Simulation summary

Pb<sub>2</sub>GeSiO<sub>8</sub> (C2/m, no. 12) by mBJ -> calculated lowest direct bandgap 1.162 eV
SnSi7 (Pm) by WC (remark: doubtful: the gap is so narrow that the bands may be crossed or inverted) -> calculated lowest direct bandgap 0.158 eV
HfPtS<sub>4</sub> (P2/m, no. 10) by PBE+D3(BJ) -> calculated lowest direct bandgap 0.900 eV
CaPbTi<sub>2</sub>O<sub>6</sub> (P4mm, no. 99) by GW (G₀W₀@PBE) -> calculated lowest direct bandgap 3.751 eV
fluorite SiO<sub>2</sub> by HSE06@PBE -> calculated lowest direct bandgap 3.571 eV [measured: SiO2 (P42/mnm): optical gap = 8.75 eV (single crystal, 290 K, optical absorption threshold)]
rhombohedral perovskite KNbO<sub>3</sub>, ε_[0001] = -2%, uniaxial by rSCAN -> calculated lowest direct bandgap 3.660 eV
InGaPAs (Pm, no. 6), under biaxial strain of -1.5% in the (100) plane by HSE06@PBE -> calculated lowest direct bandgap 1.094 eV
YLiH<sub>2</sub>F<sub>2</sub> (R3m, no. 160) by GW (G₀W₀@PBE) -> calculated lowest direct bandgap 6.378 eV
CdSn<sub>2</sub>GeO<sub>4</sub> (Cm, no. 8), pressurized to 1.5 GPa by HSE06@PBE -> calculated lowest direct bandgap 1.353 eV
GeBi<sub>4</sub>Te<sub>7</sub> (P-3m1, no. 164), under biaxial strain of +1% in the (0001) plane by HSE06@PBE (remark: doubtful: the step to a band edge, which was taken from another method's bands, may not hold here) -> calculated lowest direct bandgap 0.574 eV [measured: unstrained GeBi4Te7 (P-3m1): band gap = 0.21 eV (electrical resistivity)]
Ruddlesden-Popper Sr2ZrO4 (I4/mmm), -4.5% biaxial strain in the (001) plane by HSE06@PBE -> calculated lowest direct bandgap 5.749 eV
TiSiC<sub>2</sub> (P3m1, no. 156), under biaxial strain of +0.75% in the (0001) plane by HSE06 hybrid DFT -> calculated lowest direct bandgap 1.763 eV